DFT-PBEsol run on orthorhombic Be2ZnS2Se (space group Cmc21) finished: mean electron mass = 0.41 m_e
r2SCAN+rVV10 run on trigonal Hf2TaVS8 (space group P3m1) finished: volume = 20.4 Å³/atom
PET-OMAD-S (machine-learned potential) run on tetragonal AuZn2Ag (space group P4/mmm) finished: volume = 15.2 Å³/atom; vs measured: AuZn2Ag (Fm-3m): volume = 15.60 Å³/atom (diffraction)
r2SCAN+D3(BJ) run on cubic SiCl4 (space group I-43m), at 0.5 GPa finished: mean electron mass = 0.80 m_e